Simulation summary

[WC] Mg3Sn3S2Se4 in P-3m1: computed E_gap = 0.00 eV
[HSE06] Al₃N₂P in #156, +1.5% shear strain between [0001] and [11-20]: computed E_gap = 0.00 eV
[TPSS] Mg₂SSe in #122: computed E_gap = 3.11 eV
[revM06] zirconium mercury sulfide (ZrHgS₂) in #166: computed E_gap = 1.77 eV
[mBEEF] intermetallic WAl in #63: computed E_gap = 0.00 eV
[HSE06] Sc₂SeP in #194: computed E_gap = 0.00 eV
[GW (G0W0 from LDA)] CuBC₄N₄ in #215, -4.5% uniaxial strain along [001], other dimensions held: computed E_gap = 5.22 eV
[PBEsol+D3] ZnSiN₂ in #160, at 20 GPa: computed E_gap = 0.87 eV
[PBE0] cesium rubidium lithium selenide (CsRbLi₂Se₂) in #99: computed E_gap = 3.89 eV
[DD-r2SCANH+SOC] tin lead oxide (Sn₃Pb₅O₁₂) in #1, +1% biaxial strain in the (001) plane, other dimensions held: computed E_gap = 1.96 eV
[r2SCAN] sodium iridium telluride (NaIrTe₂) in #194, +1.5% biaxial strain in the (0001) plane, other dimensions held: computed E_gap = 0.67 eV
[SOGGA11] Sc3FeO in Pm-3m: computed E_gap = 0.00 eV
[HSE06] rubidium iridium selenide (RbIrSe₂) in #160: computed E_gap = 1.96 eV
[DD-PBE0] SnBa₂OS₃ in #71: computed E_gap = 1.79 eV
[PBEsol+D3(BJ)] Sr₂Rb₂AsSb in #99: computed E_gap = 1.17 eV
[GLLB-SC] Li2CO3 in P63/mcm: computed E_gap = 6.97 eV [experiment: Li2CO3 (C2/c): optical gap = 7.5 eV (roughly, between 7.1 and 7.6 eV by the onset's assumed shape, at 295 K, by reflection electron energy loss spectroscopy)]
[MS1] stannite-type ZnCu₂SiTe₄: computed E_gap = 0.46 eV [experiment: band gap = 1.47 eV (tetragonal)]
[HSE06] indium phosphide (InP), +2% biaxial strain in the (110) plane: computed E_gap = 1.05 eV [experiment: unstrained InP (F-43m): band gap = 1.35 eV (300 K)]
[HSE06+D3] AlLuBr₄Cl₂ in #5: computed E_gap = 5.07 eV
[optB88-vdW] tungsten molybdenum carbide (WMo₂C₃) in #8: computed E_gap = 0.00 eV
[TASK] Ra₄S₃O in #12: computed E_gap = 3.65 eV
[HSEsol] CuGe2As3 in Cm: computed E_gap = 0.00 eV
[SCAN0] bismuth aluminum telluride (BiAlTe₃) in #11: computed E_gap = 1.18 eV
[HISS] intermetallic Ni₂Ir in #187 (remark: doubtful: the cell isn't fully relaxed): computed E_gap = 0.00 eV